Computed values

orthorhombic In₃PAs₂ (Imm2), -1.6% biaxial strain in the (001) plane
functional: r²SCAN
calculated energy band gap: 0.4 eV
expt.: unstrained In3PAs2 (alloy, F-43m): band gap 0.7 eV (0 K, transmission edge and photoluminescence)